At the WC level, V2AlC MAX phase (P63/mmc) shows a density of states N(E) averaged over approximately EF ± 0.2 eV of 0.565 states/eV per atom.
At the Stillinger-Weber (force field) level, Hg4Zn4S7Se (P3m1) (-3% uniaxial strain along [0001]) (remark: without LO-TO splitting) shows an ω_max(Γ) of 469 cm⁻¹.
According to r2SCAN, ZrTiSi2 (Pmmm) (at 12 GPa) has a longest Ti–neighbour distance in the first coordination sphere of 2.837 Å and a relative change in volume ΔV/V0 of -8.057 %.
According to rev-vdW-DF2, FePS3 (C2/m) (+1.2% biaxial strain in the (001) plane) (remark: not the ground state) has a lattice parameter along the a axis of 5.923 Å, a b lattice parameter of 10.43 Å, a c lattice constant of 6.505 Å, a calculated density of 3.176 g/cm^3, an average nearest-neighbour interatomic distance of 2.128 Å and a minimum first-shell distance around S of 2.041 Å. Experiment gives FePS3 (monoclinic C2/m layered) a = 5.947, b = 10.3, c = 6.722 Å (diffraction, on the paper's own axes). Experiment gives unstrained FePS3 (C2/m) a density of 3.1 g/cm³ (X-ray density, X-ray diffraction).
At the HSE06@PBE level, Al2PAs (R3m) (-2.4% biaxial strain in the (0001) plane) shows a calculated bandgap of 1.8 eV.
At the SevenNet-0 (machine-learned potential) level, ordered W0.75Mo0.25Fe2 (P3m1, trigonal) shows a lowest optical phonon frequency at Γ (imaginary shown as negative) of 84.71 cm⁻¹.
According to r2SCAN, LiMgC12 (P6/mmm) has an enthalpy of formation of 0.0 eV/atom.
At the HSE06 level, Cu3TaSe3S (R3m, rhombohedral) shows a calculated bandgap of 2.6 eV.
According to MACE-MPA-0 (machine-learned potential), TiSe2O6 (P21/c) (+0.8% biaxial strain in the (001) plane) has a total energy per atom referenced to zero strain of 0.410 meV atom⁻¹ and an average in-plane stress (tensile positive) of 0.547 GPa.
At the vdW-DF-cx level, FeB3N4 (P-6m2, hexagonal) shows a volume of 10 Å^3/atom.
According to PBEsol, K2HgF2Cl2 (I4/mmm, tetragonal) has an electron effective mass m* of 0.68 m_e.
According to MEAM (force field), C14 Laves phase NbFe2 (P6_3/mmc, hexagonal) (ε_biax = -4.5% in the (0001) plane) has a total energy per atom referenced to zero strain of 52.13 meV atom⁻¹ and an average in-plane stress (tensile positive) of -14.78 GPa.
According to GFN1-xTB (tight binding), Ga2Al3P3As2 (Cm, monoclinic) has a volume of 22 Å^3/atom.
According to r2SCAN, B2 RuAl (Pm-3m) has a volume of 13 Å^3/atom. In experiments on it, the volume is 13.39 Å³/atom (diffraction).
At the HSE06@PBE level, CdI2-type hafnium(IV) sulfide (under uniaxial strain of +2% in the [1-100] direction) shows a calculated minimum direct band gap of 2.766 eV.
At the optB88-vdW level, Pb2AuTaO6 (Fm-3m, cubic) shows a density of states N(E) averaged over approximately EF ± 0.2 eV of 0.270 states/eV per atom.
At the PET-OMat-S (machine-learned potential) level, InGa2AlSb4 (P1, triclinic) (60% unlike-species pairs, P1 ordering) shows a volume of 32 Å^3/atom.
At the Tersoff (force field) level, Ge5Si (P3m1, trigonal) (ε_biax = -1% in the (0001) plane) shows a total energy per atom referenced to zero strain of 2.699 meV atom⁻¹ and an average in-plane stress (tensile positive) of -1.973 GPa.
According to PBEsol, VRu2NiSi4 (Pm, monoclinic) has a volume of 13 Å^3/atom.
According to PBE, InYTe3 (Cc, monoclinic) has a calculated density of 5.188 g/cm^3, an average nearest-neighbour interatomic distance of 2.853 Å, a lattice parameter along the a axis of 13.45 Å, a b lattice parameter of 7.484 Å, a c lattice constant of 7.947 Å and a cell angle beta (conventional cell) of 110.1 degrees.
At the PBEsol level, a freestanding sheet of ordered MoS1.5Se0.5 shows a lattice parameter along the a axis of 3.171 Å, a b lattice parameter of 5.488 Å, an average nearest-neighbour interatomic distance of 2.409 Å, a geometric thickness (center to center of the outermost atoms) of 3.272 Å, a minimum first-shell distance around Mo of 2.384 Å and a longest Mo–neighbour distance in the first coordination sphere of 2.517 Å.
At the PBEsol level, AlBiO3 (R3c, rhombohedral) (in the ScBiO3 lattice) shows an average nearest-neighbour interatomic distance of 1.960 Å and a mean bond length between the Al site and its 6 nearest neighbours of 2.061 Å.
According to GFN1-xTB (tight binding), NbW3S7Se (Cm, monoclinic) (under uniaxial strain of +1% in the [100] direction) has a volume of 17 Å^3/atom.
At the HSEsol level, Li2BiNbO6 (R-3, rhombohedral) shows a calculated bandgap of 2.5 eV.
According to MS2, zinc-blende zirconium(IV) carbide has a volume of 16 Å^3/atom. As measured, ZrC (Fm-3m) has a volume of 12.98 Å³/atom (298 K, diffraction).
According to LDA, Ag3In3Bi2 (Pm, monoclinic) has a density of states N(E) averaged over approximately EF ± 0.2 eV of 0.389 states/eV per atom.
According to MACE-MPA-0 (machine-learned potential), ZnSnSeTe (P-6m2, hexagonal) (remark: doubtful: it includes the strain energy of another functional's geometry) has an enthalpy of formation of -0.2 eV/atom.
At the r2SCAN level, Pd3AlPb2Br2 (Imm2, orthorhombic) shows a density of states N(E) averaged over approximately EF ± 0.2 eV of 0.338 states/eV per atom.
According to LDA, Pt2GaSb (Pmn2_1, orthorhombic) has a density of states N(E) averaged over approximately EF ± 0.2 eV of 0.258 states/eV per atom.
At the WC level, ordered Al1.5Ga0.5S3 (R3, rhombohedral) (uniaxially strained by +2.25% along [0001], zero transverse strain) shows a calculated minimum direct band gap of 1.875 eV.
At the MACE-MPA-0+D3(BJ) (machine-learned potential) level, CdZn2Sc2O6 (R3m, rhombohedral) shows an arithmetic mean of the Voigt and Reuss shear moduli of 34.82 GPa, a Hill-averaged Young's modulus of 96.00 GPa, a C11 of 195.4 GPa, a C12 of 121.2 GPa, a C13 of 83.43 GPa and a C33 of 217.7 GPa.
According to PBE, Sr2GaTaO6 (C2/m) has a calculated density of 6.838 g/cm^3, an average nearest-neighbour interatomic distance of 2.116 Å, a lattice parameter along the a axis of 9.757 Å, a b lattice parameter of 5.636 Å, a c lattice constant of 5.657 Å and a cell angle beta (conventional cell) of 125.4 degrees.